Computed values

compound & space group & system & theory & remark & result & lab value \\
\hline
monoclinic HfTa$_{2}$Pt$_{2}$S$_{10}$ & #12 & (001) plane strained biaxially by +3% & r²SCAN+D3(BJ) & - & atomic volume 20.6 Å3/atom & - \\
Al$_4$Ag$_2$PtCo & #99 & - & r²SCAN & doubtful: the run may have ended in a false, metastable or unconverged electronic or spin state & mean density of states in a window of roughly ±0.2 eV centred on E$_{F}$ 0.448 states/eV per atom; maximum site-projected spin moment 0.001 μB & - \\
Y4C3 & I-43d & at 1.5 GPa & r²SCAN & - & median of the energy distribution of optical transitions 3.033 eV & - \\
trigonal ZnHg$_{2}$STe$_{2}$ & #156 & - & SG4 & - & frequency of the lowest Γ-point optical mode (negative values denote imaginary frequencies) 16.06 cm⁻¹ & - \\
orthorhombic Ca$_{8}$BiSbTe$_{4}$Br$_{2}$ & #21 & - & CAM-B3LYP & - & calculated E$_{g}$^dir 3.736 eV & - \\
orthorhombic SrCaF$_{4}$ & #63 & - & PBEsol & - & formation energy from the elements -3.81 eV/atom & - \\
monoclinic Al$_{3}$GaSe$_{6}$ & #8 & (001) plane strained biaxially by +1.5% & PET-OMAD-S (machine-learned potential) & - & energy relative to the unstrained structure 2.094 meV atom⁻¹; average of the two in-plane principal stresses (tension taken as positive) 0.829 GPa & - \\
orthorhombic Ga$_{4}$AlN$_{2}$As$_{3}$ & #44 & - & PET-MAD-S 1.6 (machine-learned potential) & - & formation energy from the elements -0.37 eV/atom & - \\
hexagonal Nb$_{4}$ZrC$_{3}$ & #194 & - & MACE-MPA-0 (machine-learned potential) & without LO-TO splitting & highest phonon wavenumber at q = 0 (without LO–TO splitting) 628 cm⁻¹ & - \\
tetragonal Hf$_{2}$ZrGeO$_{8}$ & #111 & - & LDA & doubtful: it includes the strain energy of another functional's geometry & formation energy from the elements -3.43 eV/atom & - \\
RhCo6Pt & P-6m2 & - & r²SCAN & - & formation energy from the elements -0.07 eV/atom & - \\
FePtNi14 & Amm2 & -0.75% biaxial strain in the (100) plane & EAM (force field) & - & energy relative to the unstrained structure 1.556 meV atom⁻¹; average of the two in-plane principal stresses (tension taken as positive) -3.061 GPa & - \\
Re2SSe3 & P3m1 & - & TASK & - & mean density of states in a window of roughly ±0.2 eV centred on E$_{F}$ 0.851 states/eV per atom & - \\
orthorhombic MgRh$_{4}$Al$_{3}$ & #65 & - & PET-OMAD-S (machine-learned potential) & - & frequency of the lowest Γ-point optical mode (negative values denote imaginary frequencies) 137.8 cm⁻¹ & - \\
Ta7Co & I4/mmm & - & r²SCAN & - & mean density of states in a window of roughly ±0.2 eV centred on E$_{F}$ 0.752 states/eV per atom; spin polarization near the Fermi level -4.19 %; maximum site-projected spin moment 1.410 μB & - \\
orthorhombic Ni$_{5}$Si & #59 & ferromagnetic & r²SCAN & - & mean density of states in a window of roughly ±0.4 eV centred on E$_{F}$ 0.902 states/eV per atom; spin polarization near the Fermi level -38.00 %; maximum site-projected spin moment 0.447 μB & - \\
trigonal Pb$_{2}$Zn$_{2}$SSe$_{3}$ & #156 & - & HSE06 & - & electron band mass 0.42 m_0 & - \\
MgCoIrSn & F-43m & -1.5% biaxial strain in the (110) plane & WC & - & magnetization M 0.05 μB/atom & - \\
Sc2Ru4GaSn & P4/mmm & - & PBEsol & - & mean density of states in a window of roughly ±0.2 eV centred on E$_{F}$ 1.109 states/eV per atom & - \\
trigonal Hf$_{2}$SnV$_{2}$Te$_{10}$ & #164 & - & r²SCAN & - & calculated E$_{gap}$ 0.00 eV & - \\
C3H5N3O8 & Cmc21 & - & r²SCAN+D3(BJ) & - & atomic volume 9.7 Å3/atom & volume = 10.48 Å³/atom (293 K, diffraction) \\
trigonal Sc$_{3}$Ag$_{2}$Cu & #164 & - & HSE06 & - & mean density of states in a window of roughly ±0.4 eV centred on E$_{F}$ 0.584 states/eV per atom & - \\
trigonal CsYCdCl$_{6}$ & #149 & - & PBEsol & doubtful & hole conductivity effective mass (directional harmonic mean) 5.564 m_0 & - \\
triclinic MgSb$_{4}$O$_{8}$ & #2 & - & HSE06 & - & calculated E$_{g}$^dir 3.003 eV; median of the energy distribution of optical transitions 7.021 eV & - \\